Computed values

Within HSE06, antiperovskite Sc3AlC (Pm-3m) is found to have a theoretical band gap Eg of 0.00 eV.
In experiments on unstrained MgTe (P63mc), the volume is 32.42 Å³/atom (diffraction). Within AM05, B3 MgTe (ε_[110] = -1%, uniaxial) is found to have a V/N of 34.4 Å³/atom.
Within r2SCAN-L, Sc2Al3 (P4/m) is found to have a V/N of 18.4 Å³/atom.
Within HSE06, Cr3N2 (R-3m) (ε_[1-100] = -2.4%, uniaxial) is found to have a lowest q = 0 optical phonon frequency ν_opt (minus sign if imaginary) of 152.2 1/cm.
In the lab, SnS0.60Se0.40 (alloy, Pnma) shows a band gap of 1.13 eV (nanostructure, diffuse reflectance). Sn5S3Se2 (C2/m) was studied in PBEsol+SOC, where its theoretical band gap Eg equals 0.17 eV.
LuAlO3 (Pmc21) was studied in HISS+SOC, where its theoretical band gap Eg equals 6.86 eV.
Mg2AgInS4 (I-42m) was studied in PBEsol, where its lowest q = 0 optical phonon frequency ν_opt (minus sign if imaginary) equals 57.70 1/cm, its orientationally averaged electronic relative permittivity εr,∞ equals 5.577, its mean long-wavelength refractive index equals 2.361 and its optical anisotropy Δn (ne − no) equals -0.052.
Within PBEsol, NaLiSeO4 (I-4) (remark: without LO-TO splitting) is found to have an ω_max(Γ) of 838 1/cm.
Sc3CoNi2 (P4/mmm) was studied in r2SCAN, where its theoretical band gap Eg equals 0.00 eV.
Within HSE06, LiAlPb2O6 (R3) is found to have a theoretical band gap Eg of 2.08 eV.
Within HSE06, ordered AgScS1.5Se0.5 (C2) is found to have a theoretical band gap Eg of 2.71 eV.
TaTe4 (P4/mcc) was studied in PBEsol, where its lowest q = 0 optical phonon frequency ν_opt (minus sign if imaginary) equals 46.61 1/cm.
As measured, BaTiS3 (P63/mmc) has a volume of 22.92 Å³/atom (diffraction). BaTiS3 (P4mm) was studied in HISS, where its V/N equals 22.3 Å³/atom.
Within rMS-RPBEl, TiTaMoAl (Pmmm) is found to have a DOS within ~0.2 eV of EF of 0.843 states/eV per atom and an average band velocity magnitude at EF of 3.306 10⁵ m/s.
ordered Sn0.3Si0.7 (I-4m2) (pressurized to 0.5 GPa) was studied in PET-OMAD-S (machine-learned potential) (remark: without LO-TO splitting), where its ω_max(Γ) equals 470 1/cm.
Within r2SCAN, InGaAlN3 (Cm) (under biaxial strain of +1.6% in the (010) plane) is found to have a ΔE vs. the undeformed cell of 7.256 meV atom⁻¹ and an average in-plane normal stress (+ tensile, − compressive) of 6.027 GPa.